DFT results

In the lab, Li2Ca (P63/mmc) shows a formation enthalpy of -8.099 kJ/mol, or -0.02798 eV/atom (solution calorimetry in liquid Al). We ran MACE-MPA-0 (machine-learned potential) on Li2Ca (Fd-3m) and found that its formation enthalpy is -0.01 eV atom⁻¹.

We ran MACE-MPA-0 (machine-learned potential) on CoMn3B2 (Fmm2) and found that its volume is 8.6 Å³ per atom.

We ran PET-OMat-S (machine-learned potential) on Co2Ni2Pd (R-3m) and found that its bulk modulus B is 176 GPa.

When MnRuP2 (P2_1/m) (biaxially strained by -3% in the (100) plane) is calculated with DFT-PBEsol, the largest Mn–ligand distance in the first coordination shell is 2.304 Å and the ε_⊥ (normal to the (100) plane) is 2.484 %.